{"compound": "Pa2Pd2Bi", "space_group": "P4/mbm", "system": "element: Pd", "method": "DFT-r2SCAN", "mean screening shift of the Pd 3d5/2 core level [eV]": 0.59}
{"compound": "hexagonal SrNi2", "space_group": "P6/mmm", "method": "DFT-r2SCAN", "formation energy per atom [eV per atom]": 0.1}
{"compound": "Cs2LiAlCl6", "space_group": "Fm-3m", "method": "DFT-PBEsol", "static relative permittivity": 16}
{"compound": "rhombohedral KRhTe2", "space_group": "R-3m", "method": "r2SCAN+rVV10", "net spin moment [Bohr magnetons per atom]": 0.0}
{"compound": "BaMg2Pt2", "space_group": "I4/mmm", "method": "DFT-PBE", "formation energy per atom [eV per atom]": -0.8}
{"compound": "LiMgBN2", "space_group": "I-4m2", "method": "DFT-HSE06", "net spin moment [Bohr magnetons per atom]": 0.0}
{"compound": "L21 Cu2HfAl", "method": "DFT-PBEsol", "λ × mean-squared phonon energy [meV²]": 91, "logarithmic average phonon frequency ω_log [meV]": 12.1}
{"compound": "hexagonal KCd(CO3)F", "space_group": "P-6m2", "method": "DFT-r2SCAN", "V/N [Å^3/atom]": 14, "lab value": "volume = 14.44 Å³/atom (293 K, diffraction)"}
{"compound": "monoclinic Tl4GeS4", "space_group": "Cc", "method": "r2SCAN+rVV10", "V/N [Å^3/atom]": 27, "lab value": "volume = 27.51 Å³/atom (diffraction)"}
{"compound": "SrH2", "space_group": "Fm-3m", "method": "DFT-HSE06", "formation energy per atom [eV per atom]": -0.6, "lab value": "SrH2 (Pnma): formation enthalpy = -0.6229 eV/atom (298 K)"}
{"compound": "WB2Se3S", "space_group": "Cm", "method": "rev-vdW-DF2", "volumetric mass density [g/cm3]": 6.28, "E_hull (compound itself excluded from the hull) [meV/atom]": 26}
{"compound": "orthorhombic In2O2(CO3)", "space_group": "Pnma", "method": "DFT-HSE06", "calculated lowest direct bandgap [eV]": 4.03, "volumetric mass density [g/cm3]": 5.40, "E_hull (compound itself excluded from the hull) [meV/atom]": 39}
{"compound": "Ag2SrO2", "space_group": "I41/amd", "method": "DFT-r2SCAN", "volumetric mass density [g/cm3]": 6.68, "E_hull (compound itself excluded from the hull) [meV/atom]": 49, "atomization energy per atom [eV per atom]": 3.92}
{"compound": "orthorhombic ZnAu2Br4", "space_group": "Ima2", "method": "DFT-r2SCAN", "net spin moment [Bohr magnetons per atom]": 0.0}
{"compound": "chalcopyrite CuInS2", "method": "DFT-r2SCAN", "r2SCAN-BTE orientationally averaged lattice thermal conductivity at 300 K in the isotopically pure limit [W/(m K)]": 9.00, "four-phonon contribution to the total scattering rate of heat-carrying phonons at 300 K (BTE, r2SCAN) [%]": 22}
{"compound": "triclinic Rb2BiInBr6", "space_group": "P-1", "method": "r2SCAN+rVV10", "net spin moment [Bohr magnetons per atom]": 0.0}
{"compound": "CuGaBr4", "space_group": "P-42c", "method": "the Wannier-Mott model (on r2SCAN's masses and permittivity)", "Wannier-Mott exciton binding energy [eV]": 0.299, "effective Bohr radius of the Mott-Wannier exciton [Å]": 6.2}
{"compound": "tetragonal LaNi2Si2", "space_group": "I4/mmm", "method": "DFT-r2SCAN", "degree of current spin polarization (negative when minority-spin dominated) [%]": 0.0, "minimum plasma frequency over all directions [eV]": 4.36, "ħω_p (largest principal component) [eV]": 5.10, "resistivity–mean free path product [10⁻¹⁶ Ω m²]": 11.5, "resistivity times electron mean free path along the axis where the product is smallest [10⁻¹⁶ Ω m²]": 10.4, "ρλ along the worst axis [10⁻¹⁶ Ω m²]": 12.1}
{"compound": "cubic NaGa2AlF6", "space_group": "Fm-3m", "method": "DFT-r2SCAN", "volumetric mass density [g/cm3]": 3.79, "E_hull (compound itself excluded from the hull) [meV/atom]": 179, "atomization energy per atom [eV per atom]": 4.33}
{"compound": "orthorhombic SnSe", "space_group": "Ama2", "method": "r2SCAN+rVV10", "formation energy per atom [eV per atom]": -0.5, "lab value": "SnSe (Pnma): formation enthalpy = -88.6 kJ/mol"}
{"compound": "orthorhombic LiAuTe", "space_group": "Cmcm", "method": "DFT-HSE06", "V/N [Å^3/atom]": 28}
{"compound": "tetragonal Zr2Ni2GaSb", "space_group": "P-4m2", "method": "r2SCAN+rVV10", "hole effective mass in the heaviest direction [m₀]": 0.53, "density of states effective mass of holes mdh [m₀]": 0.32, "splitting between the top two valence bands at the VBM [eV]": 0.90, "closest approach in energy of the top valence band to the next lower band around the VBM [eV]": 0.80, "electron vs. hole anisotropy contrast": 30.3, "averaged effective mass of the heavier carrier type (electron or hole) [m₀]": 0.70}
{"compound": "cubic RaAu", "space_group": "Pm-3m", "method": "DFT-r2SCAN", "photon-energy span of the optically clear window above the lowest-lying plasmon mode [eV]": 0.00, "spectral bandwidth of optical hyperbolicity [eV]": 0.00, "CIE 1976 a,b chroma": 53, "L* value": 77, "a* value": -7, "colour coordinate b*": 52}
{"compound": "rhombohedral Li6CaMg2O6", "space_group": "R-3", "method": "DFT-r2SCAN", "net spin moment [Bohr magnetons per atom]": 0.0}